Simulation summary

* hafnium germanide Hf3Ge4 (space group Cmcm): MACE-MPA-0 (machine-learned potential) volume 18.3 Å³/atom
* yttrium germanide YGe2 (space group Cmcm): PBEsol volume 20.6 Å³/atom
* Sn2BiPSe5 (space group Cmc2_1): PET-OMAD-S (machine-learned potential) volume 26.5 Å³/atom
* C4H6N2S3 (space group P21/c): HSE06+D3 volume 12.7 Å³/atom; vs experimental value: volume = 12.83 Å³/atom (295 K, diffraction)
* Ru-Ni compound Ru3Ni (space group Imm2): r²SCAN+rVV10 volume 12.7 Å³/atom
* tungsten manganese indium boride WMn2InB4 (space group Pmmm): BEEF-vdW (remark: doubtful) volume 10.2 Å³/atom
* In5SnBi2AsTe (space group P1): r2SCAN volume 35.6 Å³/atom
* vanadium molybdenum oxide V2MoO6 (space group P-31m): HSE03 volume 10.1 Å³/atom
* Ca5CrNi2O8 (space group P4/mmm): SevenNet-0 (machine-learned potential) volume 12.5 Å³/atom
* Pb3Hg2S4Te (space group R3m), at 4 GPa: PBEsol volume 23.4 Å³/atom
* Pd-Ni-Sn compound PdNiSn4 (space group P4/mmm), uniaxial [001] strain of +2.25%: PBEsol volume 21.2 Å³/atom
* Ni-Pt-Ir compound NiPtIr12 (space group P-1): PET-OMat-S (machine-learned potential) volume 14.4 Å³/atom
* hafnium tin oxide Hf2SnO (space group Fdd2), at 2 GPa: PET-OMat-S (machine-learned potential) volume 18.0 Å³/atom
* YS (space group F-43m): PET-OMat-S (machine-learned potential) volume 28.7 Å³/atom; vs experimental value: YS (Fm-3m): volume = 20.65 Å³/atom (diffraction)
* ordered Si1.5Ge0.5C (space group C222), at 6 GPa: PBEsol volume 12.8 Å³/atom
* NiAs-type titanium monotelluride: r2SCAN volume 21.3 Å³/atom; vs experimental value: volume = 20.34 Å³/atom (diffraction)